{"formula": "BeBi2K4", "sg": "R-3m", "xc": "hybrid DFT (HSE06)", "theoretical bandgap [eV]": 1.04}
{"formula": "S3SeSn2", "sg": "Ima2", "case": "(001) biaxial strain, ε = -3%", "xc": "DFT-PBEsol", "theoretical bandgap [eV]": 0.32}
{"formula": "S4SnZn2", "sg": "I-4", "xc": "DFT (LDA)", "theoretical bandgap [eV]": 1.47}
{"formula": "Al2CuSbSe2", "sg": "I-4m2", "case": "using the CuAl2AsSe2 cell parameters", "xc": "hybrid DFT (HSE06)", "theoretical bandgap [eV]": 1.30}
{"formula": "BiSeBr", "sg": "P63mc", "xc": "HSE06+D3", "theoretical bandgap [eV]": 1.96, "measured": "BiSeBr (Pnma): optical gap = 1.5 eV (light polarised E parallel to c)"}
{"formula": "wurtzite BeS", "sg": "P63mc", "case": "-0.75% biaxial strain in the (11-20) plane", "xc": "hybrid DFT (HSE06)", "theoretical bandgap [eV]": 4.61, "measured": "unstrained BeS (F-43m): band gap = 5.5 eV"}
{"formula": "PtIrNi2Al4", "sg": "Pmm2", "xc": "hybrid DFT (HSE06)", "theoretical bandgap [eV]": 0.00}
{"formula": "Al4CuTi", "sg": "Amm2", "xc": "hybrid DFT (HSE06)", "theoretical bandgap [eV]": 0.00}
{"formula": "C2Mo2V", "sg": "R-3m", "case": "using the Ta2VC2 cell parameters", "xc": "hybrid DFT (HSE06)", "theoretical bandgap [eV]": 0.00}
{"formula": "CdZnPbO4", "sg": "Imma", "xc": "GW (G₀W₀@r2SCAN)", "theoretical bandgap [eV]": 0.61}
{"formula": "ScNbO4", "sg": "I41/a", "xc": "revPBE0", "theoretical bandgap [eV]": 5.74, "measured": "ScNbO4 (monoclinic wolframite-type, P2/c): band gap = 4.8 eV (powder, UV-vis diffuse reflectance)"}
{"formula": "CoSn2 (cobalt distannide)", "sg": "I4/mcm", "case": "-1.2% uniaxial deformation along [100]", "xc": "DFT-PBEsol", "theoretical bandgap [eV]": 0.00}
{"formula": "As2CuReV2", "sg": "Imma", "xc": "hybrid DFT (HSE06)", "theoretical bandgap [eV]": 0.00}
{"formula": "Ge2HfN2Zr3", "sg": "P3m1", "case": "using the HfZr3Sn2N2 cell parameters", "xc": "hybrid DFT (HSE06)", "theoretical bandgap [eV]": 0.00}
{"formula": "Al2GaN3", "sg": "Cmc2_1", "xc": "MGGAC", "theoretical bandgap [eV]": 4.42, "measured": "Al2GaN3 (alloy, P63mc): band gap = 4.87 eV (film, optical transmittance and reflectance)"}
{"formula": "PtSnTe8Zr2", "sg": "P3m1", "xc": "HSE12", "theoretical bandgap [eV]": 0.00}
{"formula": "NbS2Te2W", "sg": "Cm", "xc": "hybrid DFT (HSE06)", "theoretical bandgap [eV]": 0.00}
{"formula": "Hf4CO3", "sg": "Pm-3m", "xc": "hybrid DFT (HSE06)", "theoretical bandgap [eV]": 0.00}
{"formula": "SeTe7Zn8", "sg": "P3m1", "xc": "TASK", "theoretical bandgap [eV]": 1.94}
{"formula": "GeP6Si5", "sg": "Cm", "xc": "r2SCAN+D3(BJ)", "theoretical bandgap [eV]": 0.60}
{"formula": "Mg2SiO4 (magnesium orthosilicate)", "sg": "Fd-3m", "case": "+3% uniaxial deformation along [111]", "xc": "DFT (r2SCAN)", "theoretical bandgap [eV]": 5.64, "measured": "unstrained Mg2SiO4 (forsterite, Pnma): optical gap = 7.5 eV (single crystal, onset of absorption, possibly excitonic, band gap may be higher, optical transmission)"}
{"formula": "Al4InN2P3", "sg": "R3m", "xc": "hybrid DFT (HSE06)", "theoretical bandgap [eV]": 0.61}
{"formula": "delafossite copper aluminum oxide", "sg": "R-3m", "case": "(10-10) biaxial strain, ε = +1%", "xc": "hybrid DFT (HSE06)", "theoretical bandgap [eV]": 3.35}
{"formula": "t-zirconia", "case": "(100) biaxial strain, ε = +2%", "xc": "GW (G₀W₀@PBEsol)", "theoretical bandgap [eV]": 5.67, "measured": "unstrained ZrO2 (tetragonal, P42/nmc): band gap = 5.8 eV"}